First-principles data

KSrCO3F in P-6m2, hexagonal, (11-20) surface plane, film thickness 13.1 Å | HSE06@PBE | computed minimum direct energy gap: 5.335 eV [observed: bulk KSrCO3F (P-6m2): optical gap = 6.36 eV (single crystal, UV transmission cut-off wavelength)]
Mo4S6SeTe in P3m1, trigonal, P_S (site 5 of 6), 1/18 substitution | PBE+D3(BJ) (remark: doubtful) | net magnetic moment of the simulation cell (spin only): 0.167 μ_B | largest atomic spin magnetic moment: 0.022 μ_B
WS2 in P63/mmc, sheet, 3 layers | LDA | computed band-gap energy: 1.1 eV [observed: WS2 (P63/mmc): band gap = 2.19 eV (film, 2 layers, UPS and inverse photoemission)]
TiO2(B) in C2/m, (001) surface, 18.8 Å film | PBE | valence band maximum below the vacuum level: 6.9 eV [observed: TiO2 (P42/mnm): ionisation energy = 7.36 eV (single crystal, (001) face, photoelectron spectroscopy)]
BeZnSTe in R3m, rhombohedral, (11-20) surface plane, film thickness 7.8 Å | PBE+D3(BJ) | valence band maximum below the vacuum level: 5.3 eV
Fe in Fm-3m, cubic, (111) surface plane, film thickness 3.9 Å | r2SCAN (remark: doubtful) | D(E) averaged from about 0.2 eV below to about 0.2 eV above EF: 1.847 states/eV per atom
In2Al3Sb5 in R3m, rhombohedral, (11-20) surface plane, film thickness 9.0 Å | MACE-MPA-0 (machine-learned potential) | surface energy σ: 0.4 J/m^2
Sr3Ca3Hg4 in Amm2, orthorhombic | PET-OMAD-S (machine-learned potential) | formation enthalpy: -0.5 eV atom⁻¹
RbNbSe3 in Pm, monoclinic | PBEsol | lattice parameter a: 5.291 Å | b-axis length: 4.827 Å | unit-cell edge length c: 5.291 Å
Au3Cu in P4/mmm, Cd substituting for Cu, 1 in 8 | PBEsol | substitutional energy: 0.0 eV
half-Heusler CePdBi, (110) surface plane, film thickness 12.1 Å | PBE | electron work function: 3.3 eV
SrTiO3 in Amm2, neutral Sr vacancy, 40-atom cell, from the pure elements | SevenNet-l3i5 (machine-learned potential) | formation energy E_f: 8.2 eV
VGe3 in Pm-3n, cubic, Hf_V, with 12.5% hafnium | PBE | D(E) averaged from about 0.4 eV below to about 0.4 eV above EF: 0.656 states/eV per atom | spin polarisation of the electronic states near the Fermi level: -8.64 % | net magnetic moment of the simulation cell (spin only): 12.15 μ_B | largest atomic spin magnetic moment: 1.557 μ_B
Sn2PbSi in P21/m, monoclinic, (010) surface plane, film thickness 8.9 Å | PBEsol | electron work function: 4.5 eV
TiVO4 in P21/m, monoclinic | PBE | formation enthalpy: -2.7 eV atom⁻¹
MgZn3O4 in P3m1, trigonal, (11-20) surface plane, film thickness 4.9 Å | PBE | computed band-gap energy: 1.9 eV [observed: Mg0.25Zn0.75O (alloy, wurtzite, P63mc): band gap = 3.8 eV (film, 300 K, optical absorption)]
Cs4Br3Cl in Im-3m | PBEsol | longitudinal wave velocity of the polycrystalline aggregate: 2.560 km s⁻¹ | transverse elastic wave velocity in the polycrystal: 1.476 km s⁻¹ | Debye temperature (elastic): 146.1 K
Re3MoS5Se3 in Pm | PBE+D3(BJ) | crystal density: 8.042 g/cm^3 | mean NN distance: 2.420 Å | lattice parameter a: 5.614 Å | b-axis length: 3.102 Å | unit-cell edge length c: 12.47 Å | conventional unit-cell parameter β: 90.71 °
delta-WN, (11-20) surface plane, film thickness 8.5 Å | PBEsol | surface energy σ: 2.0 J/m^2
In3AlAs4 in Cm, (010) surface, 10.5 Å film | LDA | valence band maximum below the vacuum level: 5.2 eV
IrCo, (001) slab, t_film ≈ 9 Å, surface ∥ parent {311}_cubic, outermost Ir → Pt | PBEsol | electron work function: 5.3 eV
HfSn2SiO8 in Cmm2, orthorhombic, Ge_Sn (site 1 of 2), 1/8 substitution | PBE (remark: doubtful: it includes the strain energy of another functional's geometry) | substitutional energy: 0.2 eV
LiMgPt4 in P-6, hexagonal, neutral Mg_Pt (next to 2 Li, 2 Mg and 8 Pt), 36 atoms per supercell | PBEsol | D(E) averaged from about 0.4 eV below to about 0.4 eV above EF: 0.516 states/eV per atom
Mg2CdZnO4 in P3m1, trigonal | PBE+D3(BJ) (remark: doubtful: it includes the strain energy of another functional's geometry) | formation enthalpy: -1.9 eV atom⁻¹
TiWGe2Si2 in C2, monoclinic, (100) surface plane, film thickness 8.3 Å | PBE | D(E) averaged from about 0.2 eV below to about 0.2 eV above EF: 0.554 states/eV per atom
BiSbSeTe2 in Cm, monoclinic | PBE+D3(BJ) | lattice parameter a: 7.349 Å | b-axis length: 4.244 Å | unit-cell edge length c: 10.11 Å | crystal density: 7.218 g/cm^3 | mean NN distance: 3.016 Å | average distance d_avg from Se to the 6 nearest atoms: 3.039 Å
Si5C3Ge2 in C2, monoclinic, (100) surface plane, film thickness 7.6 Å | RPBE | electron affinity: 4.1 eV
Ca2CuO3, (001) slab, thickness of about 12 Å, with substitution of the outermost Ca by Mg | r2SCAN (remark: doubtful) | D(E) averaged from about 0.2 eV below to about 0.2 eV above EF: 0.109 states/eV per atom
Ga2Al3AsSb4 in R3m, rhombohedral | PBEsol | mean atomic volume: 28 Å^3/atom
RuCo4Si10 in C2/m, monoclinic, Pd_Co (site 1 of 2), 1/8 substitution | r2SCAN+rVV10 | D(E) averaged from about 0.4 eV below to about 0.4 eV above EF: 0.335 states/eV per atom
In4Ga3AlN8 in P3m1, neutral In-on-Ga antisite (site 3 of 3), 48-atom cell, from the pure elements | MACE-MPA-0 (machine-learned potential) | formation energy E_f: 0.9 eV
V2Al5 in P4/mbm, tetragonal, (100) surface plane, film thickness 13.4 Å | PBE | D(E) averaged from about 0.2 eV below to about 0.2 eV above EF: 0.875 states/eV per atom